DFT results

* Hf4AsN2S [P-6m2]: DFT (PBEsol) formation energy from the elements -1.5 eV/atom
* Ga3AlAs2Sb2 [R3m], -2% uniaxial strain along [1-100]: Hartree-Fock elastic strain energy 4.710 meV atom⁻¹, σ_uniaxial (tensile > 0) -2.709 GPa
* Au2CrO2 [P-3m1], +0.5% biaxial strain in the (0001) plane: HISS (remark: doubtful) D(E) averaged from about 0.2 eV below to about 0.2 eV above E_F 0.152 states/eV per atom
* rock-salt InN, under uniaxial strain of -0.5% in the [111] direction: PET-OMAD-S (machine-learned potential) elastic strain energy 0.297 meV atom⁻¹, σ_uniaxial (tensile > 0) -1.491 GPa
* Ag1 I1 [Cmme]: HSE06+D3(BJ) minimum optical phonon frequency ω_min at the Γ point (imaginary modes negative) -37.04 cm-1
* As2 C2 Hf1 W3 [P3m1]: DFT (PBEsol) bulk modulus K 230 GPa
* Ag1 N1 Sr6 [C2/m]: PET-MAD-S 1.6 (machine-learned potential) formation energy from the elements -0.3 eV/atom
* In1 Pd1 Pt1 [C2/m], [010]–[001] shear strain: +5.4%: DFT (PBEsol) minimum optical phonon frequency ω_min at the Γ point (imaginary modes negative) 72.75 cm-1
* HfSi2C3 [Imm2]: HSE06 hybrid DFT lattice parameter a 3.206 Å, lattice parameter b 9.866 Å, lattice parameter c 4.552 Å, mass density 6.244 g/cc, mean NN distance 1.926 Å, average bond length from Hf to its 4 closest atoms 2.161 Å
* T′-La₂CuO₄: r2SCAN+D4 D(E) averaged from about 0.2 eV below to about 0.2 eV above E_F 0.107 states/eV per atom
* Mg4 O5 Zn1 [R3m]: SevenNet-l3i5 (machine-learned potential) formation energy from the elements -2.4 eV/atom
* 1T-PdSe₂: DFT (PBEsol) average volume per atom 19 Å^3/atom; vs experiment: PdSe2 (Pbca): volume = 21.20 Å³/atom (diffraction)